Simulation summary

Crystal	Symmetry	System	lab value	Functional	Remark	Result
trigonal ordered Mg0.5Cd0.5S0.5Te0.5	No. 156	-	-	PBEsol	without LO-TO splitting	highest phonon wavenumber at q = 0 (without LO–TO splitting) 343 1/cm
monoclinic SrAs3	No. 12	lattice parameters set to BaAs3 values	-	PET-MAD-S 1.6 (machine-learned potential)	without LO-TO splitting	highest phonon wavenumber at q = 0 (without LO–TO splitting) 230 1/cm
rhombohedral Cs2CaS2O8	No. 166	-	-	TASK	-	calculated min. direct gap 8.128 eV
orthorhombic K2Li2ZrTe4	No. 21	-	-	optB88-vdW	-	ΔHf -1.1 eV per atom
monoclinic Hf2ZrTi6CN2	No. 8	-	-	PET-OMat-S (machine-learned potential)	-	ΔHf -0.8 eV per atom
tetragonal MgBeGe2P4	No. 82	-2% equibiaxial strain in (110)	-	HSE06	-	cell volume per atom 19 Å³/atom
InGa2AlAs4	Amm2	-1% uniaxial strain along [100]	-	r2SCAN	-	calculated energy gap 0.8 eV
orthorhombic CoB	No. 63	shear strain of +3.38% between the [010] and [100] directions	-	PBEsol	without LO-TO splitting	highest phonon wavenumber at q = 0 (without LO–TO splitting) 697 1/cm
WZ InAs	-	-	InAs (wurtzite, P63mc): band gap 0.48 eV (nanostructure, 10 K, polarized photocurrent spectroscopy)	HSE06	-	calculated min. direct gap 0.441 eV
orthorhombic HfVC	No. 31	-	-	HSE06	-	ΔHf -0.6 eV per atom
trigonal CoAuCu	No. 156	(11-20) in-plane biaxial strain of +3%, no out-of-plane cell relaxation	-	MACE-MPA-0 (machine-learned potential)	-	frequency of the lowest Γ-point optical mode (negative values denote imaginary frequencies) 56.41 1/cm
tetragonal IrCo2Si3	No. 123	-	-	LDA	-	calculated energy gap 0.0 eV
orthorhombic ScGa2N3	No. 44	-	-	r2SCAN	-	electron effective mass m* 0.31 m_e
AgCaYF6	P3	-	-	HISS	doubtful	direction-averaged hole mass mh (harmonic mean) 6.245 m_e
Sc4NbTe4	C2/m	on the lattice of Sc4SbTe4	-	PBEsol	-	electronic density of states near the Fermi level (within about 0.2 eV) 0.612 states/eV per atom
tetragonal MgTiCuPt	No. 119	lattice parameters set to MgTiIrPt values	-	AM05	-	electronic density of states near the Fermi level (within about 0.2 eV) 0.761 states/eV per atom; mean Fermi velocity ⟨vF⟩ 2.854 10⁵ m/s
rhombohedral CoNi3	No. 166	-	-	r2SCAN+rVV10	-	cell volume per atom 10 Å³/atom
tetragonal Ga3NSb2	No. 119	-	-	HSEsol	-	calculated energy gap 0.0 eV
tetragonal Fe6TlGe	No. 123	-	-	PBEsol	-	C13 173.7 GPa; C33 214.9 GPa; C44 115.3 GPa; highest spin moment of any atom 2.459 μ_B; Poisson's ratio (Voigt–Reuss–Hill average) 0.341; aggregate compressional wave velocity VP 5.218 km/s
tetragonal ordered Ge0.25Si0.75	No. 115	-	-	GW (G₀W₀@PBE)	-	calculated energy gap 0.8 eV
ScPt2In	Fm-3m	-	-	r2SCAN	-	cell length a 6.557 Å; ρ_calc 12.96 g/cm3; average nearest-neighbour interatomic distance 2.839 Å
rhombohedral LaSF	No. 166	-	LaSF (tetragonal PbFCl type, P4/nmm): density 5.581 g/cm³ (X-ray density)	r2SCAN	-	ρ_calc 4.520 g/cm3; average nearest-neighbour interatomic distance 2.685 Å; cell length a 4.279 Å; cell length c 26.41 Å; closest interatomic contact involving lanthanum 2.485 Å
2-MnP4	P-1	+1% biaxial strain in the (010) plane	-	HSE06	-	maximum distance from P to its first-shell neighbors 2.335 Å; out-of-plane strain normal to (010) -0.276 %
orthorhombic In2S2Se	No. 71	-	-	rev-vdW-DF2	doubtful: the gap is so narrow that the bands may be inverted	electron effective mass m* 0.07 m_e
trigonal RbScSe2	No. 164	-	-	PBEsol	-	ΔHf -1.6 eV per atom
rhombohedral ordered Mg0.25Cd0.75Te0.75Se0.25	No. 160	-	-	r2SCAN	-	ρ_calc 5.162 g/cm3; average nearest-neighbour interatomic distance 2.710 Å; cell length a 9.078 Å; cell length c 11.13 Å; ⟨d⟩ from the Mg site to its 4 NNs 2.745 Å
NbWGe2Si2	P4mm	-	-	HSE06	doubtful: it includes the strain energy of another functional's geometry	ΔHf -0.3 eV per atom
Gd2In	P63/mmc	-	-	r2SCAN	without LO-TO splitting	highest phonon wavenumber at q = 0 (without LO–TO splitting) 137 1/cm
cubic Nb6GePt	No. 200	-	-	HSE06	-	ΔHf -0.4 eV per atom
hexagonal AlB2N3	No. 186	-1.5% equibiaxial strain in (0001)	-	DD-RSH-CAM	-	calculated min. direct gap 7.284 eV
HfRhPt	P63/mmc	-	-	PBEsol	-	cell volume per atom 16 Å³/atom
Sr2CuGa	R3m	-	-	MACE-MPA-0 (machine-learned potential)	-	G_Hill 9.71 GPa; VRH Young's modulus 24.86 GPa; C11 39.74 GPa; C12 13.17 GPa; C13 10.54 GPa; C33 25.77 GPa